TaRuAl in Imma; hybrid DFT (HSE06) (remark: without LO-TO splitting); highest phonon wavenumber at q = 0 (without LO–TO splitting) 516 cm^-1
CsLuS₂ in P6₃/mmc; MACE-MPA-0 (machine-learned potential); mean atomic volume 28.1 Å^3/atom
Mg3ZnO4 in P-43m, at 16 GPa; HSE06+BSE; n_BSE(589 nm) 1.845
Ba3CaFeRuO9 in P3m1; hybrid DFT (HSE06); mean atomic volume 13.5 Å^3/atom
CsAuCl6 in R-3; PET-MAD-S 1.6 (machine-learned potential); elastic stiffness c11 14.18 GPa; elastic stiffness c12 6.82 GPa; elastic stiffness c13 4.01 GPa; elastic stiffness c33 26.29 GPa; elastic stiffness c44 0.81 GPa
Sn3Si5 in I-42m; DFT (LDA); elastic stiffness c13 49.31 GPa; elastic stiffness c33 113.4 GPa; elastic stiffness c44 55.07 GPa; Poisson's ratio (Voigt–Reuss–Hill average) 0.240; HV (empirical estimate) 6.715 GPa; longitudinal acoustic velocity (polycrystalline average) 5.592 km s⁻¹
AlCuMg₂Se₄ in I-42m; PET-OMAD-S (machine-learned potential); G_VRH 19.30 GPa; E_VRH 51.91 GPa; elastic stiffness c11 70.69 GPa; elastic stiffness c12 47.34 GPa; elastic stiffness c13 47.70 GPa; elastic stiffness c33 74.75 GPa
Al8P5Sb3 in Pm; DFT (r2SCAN) (remark: without LO-TO splitting); highest phonon wavenumber at q = 0 (without LO–TO splitting) 447 cm^-1
Fe₄Si₃SnY₂ in Amm2; DFT-PBEsol (remark: doubtful: it relaxed to a cell whose proportions differ from the given one's by over 8%); formation energy -0.57 eV/atom
FeSbZn in P4/nmm; hybrid DFT (HSE06) (remark: doubtful: a missing or small moment may come from starting with too little spin, or none); average DOS within approximately ±0.2 eV of the Fermi level 0.351 states/eV per atom
CsNaS in R-3m; DFT (r2SCAN); CBM effective mass 0.36 m₀
CHfNV in P-6m2, keeping the HfNbCN lattice; DFT (r2SCAN) (remark: doubtful); phonon resistivity ρph perpendicular to c at room temperature 75.03 μΩ-cm; 300 K lattice-scattering resistivity along c 102.4 μΩ-cm; EPC constant λ 0.257; mean free path of electrons at room temperature 6.823 nm
GeSi5 in Cmc21; GFN1-xTB (tight binding); mean atomic volume 24.0 Å^3/atom
CuS₈Sc₅ in F-43m; DFT (r2SCAN); hole eff. mass (directional harmonic avg.) 1.242 m₀
Pb4S2SeTe in P4mm, +4.5% uniaxial strain along [100]; rev-vdW-DF2; strain energy per atom 9.792 meV per atom; applied uniaxial stress (σ > 0 for tension) 2.286 GPa
C₃VZr₂ in P-3m1; DFT (r2SCAN); formation energy -0.81 eV/atom
CuPN2 in I-42d, -3.6% uniaxial strain along [001]; HSE06+BSE; n_BSE(589 nm) 2.421
NbPt in P4/mmm; mBEEF; average DOS within approximately ±0.2 eV of the Fermi level 0.519 states/eV per atom; mean magnitude of the group velocity on the Fermi surface 6.675 10⁵ m/s
Al₄At₄SeTe₃ in P1; HSE06+D3; unit cell dimension a 8.222 Å; b lattice parameter 8.203 Å; c 8.631 Å; mass density 5.056 g cm⁻³; ⟨dNN⟩ 2.557 Å; shortest bond length from Al to its first coordination sphere 2.454 Å
chalcopyrite CuGaSe₂; DFT (r2SCAN); mean atomic volume 21.8 Å^3/atom [measured: volume = 21.76 Å³/atom (293 K, diffraction)]
TiCoGe in P63/mmc, on the lattice of MnCoGe; DFT (r2SCAN); lowest zone-centre optic mode frequency (negative when imaginary) 64.65 cm^-1
Ga₃HfZn₃ in R-3m; DFT (r2SCAN); theoretical band gap 0.00 eV
Ag2Cu3In in P-62m; DFT-PBEsol; formation energy 0.08 eV/atom
ordered Ga₀.₈In₀.₂As in I-4m2; hybrid DFT (HSE06); theoretical Eg^dir 0.981 eV [measured: Ga0.8In0.2As (alloy, F-43m): band gap = 1.13 eV (film, 300 K, direct; epitaxial single crystal on (100) GaAs, n = 1e17-1e18 cm-3, electroreflectance)]
Ga4Al3N5AsP in Cm; PET-MAD-S 1.6 (machine-learned potential); mean atomic volume 13.4 Å^3/atom
V2Ni4Al3Ga3 in I4/mmm; DFT (LDA) (remark: doubtful: it includes the strain energy of another functional's geometry); formation energy -0.46 eV/atom
Ba2SiSe4 in P21/m; r2SCAN+D3(BJ)-ATM; direction-averaged optical dielectric constant 5.141; static refractive index n(0) averaged over directions 2.267
Sn₂SrTe₃ in P-3m1; MACE-MPA-0 (machine-learned potential); formation energy -0.76 eV/atom
PtCu3Ag2 in P-3m1, on the lattice of NiCu3Ag2; MACE-MPA-0 (machine-learned potential); lowest zone-centre optic mode frequency (negative when imaginary) 45.20 cm^-1
Ca₂GeN₄Si in I-4; DFT-PBEsol; CBM effective mass 0.35 m₀
B₄Co₄MnNi₃ in Amm2; DFT-PBEsol; formation energy -0.32 eV/atom
BaLaZn₄ in P6/mmm; AM05; mean atomic volume 24.0 Å^3/atom